Within PET-OMat-S (machine-learned potential), the Y-Ag-Zn compound YAg₂Zn₂ in I4/mmm (+2.4% (110) biaxial strain) (remark: without LO-TO splitting) is found to have a highest Γ-point phonon frequency of 206 cm^-1.

Sn₂CN₄ in Aea2 (ε_[001] = +1.2%, uniaxial) was studied in r²SCAN (remark: without LO-TO splitting), where its highest Γ-point phonon frequency equals 2183 cm^-1.

mercury gallium iodide (HgGaI) in P3m1 was studied in rev-vdW-DF2 (remark: without LO-TO splitting), where its highest Γ-point phonon frequency equals 93 cm^-1.

Within PBEsol, cadmium mercury telluride (Cd₄HgTe₅) in R3m (pressurized to 8 GPa) (remark: without LO-TO splitting) is found to have a highest Γ-point phonon frequency of 190 cm^-1.

the Ir-In compound IrIn₆ in P4/mmm (+3% biaxial (110) strain at constant perpendicular cell length) was studied in PBEsol (remark: without LO-TO splitting), where its highest Γ-point phonon frequency equals 146 cm^-1.

the Au-Pb-Bi compound AuPbBi in P3m1 was studied in r²SCAN (remark: doubtful: it relaxed to a cell whose proportions differ from the given one's by over 8%; without LO-TO splitting), where its highest Γ-point phonon frequency equals 118 cm^-1.

Within PBEsol, CaAl2Se4 in I-42m (remark: without LO-TO splitting) is found to have a highest Γ-point phonon frequency of 415 cm^-1.

Within PBEsol, cadmium zinc selenide (Cd₂ZnSe₃) in I-4m2 (remark: without LO-TO splitting) is found to have a highest Γ-point phonon frequency of 205 cm^-1.

tiemannite (HgSe) (+1% (110) biaxial strain) was studied in PBEsol (remark: without LO-TO splitting), where its highest Γ-point phonon frequency equals 123 cm^-1. In the lab, unstrained HgSe (F-43m) shows a highest zone-centre phonon of 132 cm⁻¹ (far-infrared reflectivity).

GeSi₃ in I-42d was studied in PBEsol (remark: without LO-TO splitting), where its highest Γ-point phonon frequency equals 493 cm^-1. When Si0.75Ge0.25 (diamond-type random alloy, Fd-3m) is measured, the highest zone-centre phonon is 502 cm⁻¹ (film, 300 K, Raman scattering).

TiNH in F-43m (strained +3% in shear between [001] and [110]) was studied in HSE06 (remark: without LO-TO splitting), where its highest Γ-point phonon frequency equals 1244 cm^-1.

WPd2 in I4/mmm was studied in PET-OMAD-S (machine-learned potential) (remark: without LO-TO splitting), where its highest Γ-point phonon frequency equals 225 cm^-1.

CaGa₂Se₂Te₂ in Cccm was studied in PBEsol (remark: without LO-TO splitting), where its highest Γ-point phonon frequency equals 262 cm^-1.

ε-FeSi in P213 (+1% biaxial strain in the (001) plane) was studied in r²SCAN (remark: without LO-TO splitting), where its highest Γ-point phonon frequency equals 481 cm^-1. When unstrained FeSi (cubic B20, P213) is measured, the highest zone-centre phonon is 454 cm⁻¹ (single crystal, 4 K, far-infrared reflectivity).

scandium aluminum nitride (ScAl₃N₄) in R3m was studied in PBEsol (remark: without LO-TO splitting), where its highest Γ-point phonon frequency equals 805 cm^-1.

Within r²SCAN, CsSrH₂F in P4/mmm (+1% (001) biaxial strain) (remark: without LO-TO splitting) is found to have a highest Γ-point phonon frequency of 1004 cm^-1.

Within PBEsol, Ag6AsPS8 in Pm (remark: without LO-TO splitting) is found to have a highest Γ-point phonon frequency of 500 cm^-1.

Within r²SCAN, iron gallium silicide (FeGa₂Si) in P6₃/mmc (-3.6% (0001) biaxial strain) (remark: without LO-TO splitting) is found to have a highest Γ-point phonon frequency of 461 cm^-1.

TiNbRu3Ag in Amm2 was studied in HSE06 (remark: without LO-TO splitting), where its highest Γ-point phonon frequency equals 276 cm^-1.

Within r²SCAN, CsPSSe₂ in Immm (ε_[100] = -0.8%, uniaxial) (remark: without LO-TO splitting) is found to have a highest Γ-point phonon frequency of 518 cm^-1.

Within HSE06, C15 NbCo₂ (ε_[111] = +3%, uniaxial) (remark: without LO-TO splitting) is found to have a highest Γ-point phonon frequency of 383 cm^-1.

chalcopyrite MgSiN₂ was studied in r²SCAN (remark: without LO-TO splitting), where its highest Γ-point phonon frequency equals 887 cm^-1. As measured, MgSiN2 (wurtzite-derived orthorhombic, Pna21) has a highest zone-centre phonon of 1026 cm⁻¹ (powder, Raman).

Within PBEsol, the Au-Ag-In-Sn compound AuAgIn₃Sn in Pmm2 (pressurized to 3 GPa) (remark: without LO-TO splitting) is found to have a highest Γ-point phonon frequency of 165 cm^-1.

Within HSE06, InAlPAs in Pmm2 (with the lattice vectors of InGaPAs) (remark: without LO-TO splitting) is found to have a highest Γ-point phonon frequency of 418 cm^-1.